First-principles data

GGA-PBEsol run on ScFeAl [Amm2], neutral iron vacancy defect (site 1 of 3), supercell size: 36 atoms, reference: pure elements finished: formation energy = 2.75 eV
r²SCAN run on dihafnium silicide, film with its surfaces parallel to the (100) planes, thickness ~10 Å, Nb replacing the outermost Hf atoms finished: near-Fermi-level density of states (DOS, window half-width ≈ 0.2 eV) = 0.867 states/eV per atom
r2SCAN+SOC run on La3Pd [Cmcm], (110) surface, 11.0 Å film finished: computed bandgap = 0.00 eV
WC run on Ru2Al3 [I4/mmm], substitutional antimony impurity at the ruthenium site, 1 in every 10 substituted (remark: doubtful: the average over energy may be far from the value at the Fermi level itself, and can even change the other way) finished: near-Fermi-level density of states (DOS, window half-width ≈ 0.4 eV) = 0.298 states/eV per atom
r2SCAN+rVV10 run on InGa2AlSe4 [P3m1], neutral Ga vacancy (site 4 of 4), 48-atom cell, from the pure elements (remark: doubtful: it includes the strain energy of another functional's geometry) finished: formation energy = 2.64 eV
PBEsol+U run on Ca3CoMnO6 [R-3c] finished: maximum local spin moment = 2.936 μ_B
r2SCAN+D3(BJ)-ATM run on BaRhGe3(100) [I4mm], film thickness 4.5 Å finished: near-Fermi-level density of states (DOS, window half-width ≈ 0.2 eV) = 0.650 states/eV per atom
rev-vdW-DF2 run on MoIr5 [C2/m], (110) surface, 10.4 Å film finished: vacuum work function = 5.57 eV
evGW0@PBEsol run on CaMgRuH6 [F-43m], substitutional beryllium impurity at the magnesium site, 1 in every 8 substituted finished: computed largest energy gap near the Fermi level = 3.755 eV, computed HOMO-LUMO gap = 3.755 eV
HSE run on SrTcO3 [C2/m], In substituting for Tc, 1 in 6 finished: substitution energy E_sub = 2.80 eV
GGA-PBEsol run on MgNi2Si2(100) [I4/mmm], film thickness 7.6 Å finished: near-Fermi-level density of states (DOS, window half-width ≈ 0.2 eV) = 0.502 states/eV per atom
r2SCAN+D3(BJ) run on ordered SnS1.2Se0.8 [C2/m], 2D sheet, 2 ML finished: energy of cleavage = 0.30 J/m2
MS-B86bl run on BaSn2O3(100) [Imma], film thickness 9.2 Å finished: electron affinity χ = 3.07 eV
r2SCAN+SOC run on B-vanadium pentoxide [C2/c], substitutional platinum impurity at the vanadium site, doped with 25% platinum finished: net spin magnetisation per cell = 0.920 μ_B, maximum local spin moment = 0.338 μ_B, max. abs. orbital moment on a single atom = 0.034 μ_B
optB88-vdW run on HfTaAu(100) [P4/nmm], film thickness 8.6 Å finished: near-Fermi-level density of states (DOS, window half-width ≈ 0.2 eV) = 0.822 states/eV per atom
HSE run on Y6UO12 [R-3], neutral native yttrium interstitial, 38-atom supercell finished: computed HOMO-LUMO gap = 1.383 eV, net spin magnetisation per cell = 3 μ_B, maximum local spin moment = 1.449 μ_B
optB88-vdW run on RuRhAl2 [Fm-3m], neutral aluminum antisite on the rhodium site, supercell size: 32 atoms, reference: pure elements (remark: doubtful: it includes the strain energy of another functional's geometry) finished: formation energy = 1.54 eV
GGA-PBEsol run on CuAl7 [Cm], Pb substituting for Al (next to 8 Al and 4 Cu), 1 in 42 finished: near-Fermi-level density of states (DOS, window half-width ≈ 0.4 eV) = 0.355 states/eV per atom
MACE-MPA-0+D3(BJ) (machine-learned potential) run on tin disulfide [R-3m], substitutional hafnium impurity at the tin site (site 2 of 2), 1 in every 12 substituted finished: substitution energy E_sub = -3.14 eV
DFT-LDA run on hexagonal tungsten disilicide, substitutional thallium impurity at the silicon site, 1 in every 18 substituted (remark: doubtful: it includes the strain energy of another functional's geometry) finished: substitution energy E_sub = 3.34 eV
r²SCAN run on YPt2Cu [P4/mmm], neutral copper antisite on the yttrium site, 32-atom supercell finished: mean outward NN displacement Δr around the defect = -0.095 angstrom, largest displacement of a host atom = 0.113 angstrom
HSE run on YCuSnS3 [Ama2], substitutional silver impurity at the copper site, 1 in every 6 substituted finished: computed largest energy gap near the Fermi level = 2.134 eV, computed HOMO-LUMO gap = 2.134 eV
GGA-PBEsol run on SrCo4O8 [R-3m], neutral cobalt vacancy defect (site 1 of 2), supercell size: 26 atoms, reference: pure elements finished: formation energy = 5.21 eV
HISS+SOC run on Pt4AgPdGe2 [Cm] (remark: doubtful: it includes the strain energy of another functional's geometry) finished: excess enthalpy over a mechanical mixture of C2/m Pt2PdGe and C2/m Pt2AgGe = 4.569 meV/atom
r2SCAN+rVV10 run on IrCo [P-6m2], (11-20) surface, 6.6 Å film finished: vacuum work function = 4.66 eV
SCAN+rVV10 run on MgNi2P2 [I4/mmm], substitutional platinum impurity at the nickel site, 1 in every 10 substituted (remark: doubtful: it includes the strain energy of another functional's geometry) finished: substitution energy E_sub = 0.21 eV
HISS run on LaTaN2O [Pmc21] finished: electron effective mass m* = 0.53 mₑ
r²SCAN run on LaNi2Ga(11-20) [R-3m], film thickness 12.4 Å finished: vacuum work function = 3.52 eV
HLE16 run on scheelite lutetium phosphate finished: computed bandgap = 6.77 eV; vs measured: LuPO4 (I41/amd): optical gap = 8.6 eV (host exciton creation energy)
DFT-LDA run on Co2MoSi3 [R3m], substitutional germanium impurity at the silicon site (site 1 of 3), 1 in every 12 substituted finished: computed largest energy gap near the Fermi level = 0.218 eV, computed HOMO-LUMO gap = 0.218 eV
GGA-PBEsol run on Ti2Te3(010) [C2/m], film thickness 7.5 Å finished: near-Fermi-level density of states (DOS, window half-width ≈ 0.2 eV) = 0.875 states/eV per atom
r²SCAN run on ilmenite-type ZnSiO3 [R-3], Ni substituting for Zn, 1 in 8 finished: net spin magnetisation per cell = 2 μ_B, maximum local spin moment = 1.684 μ_B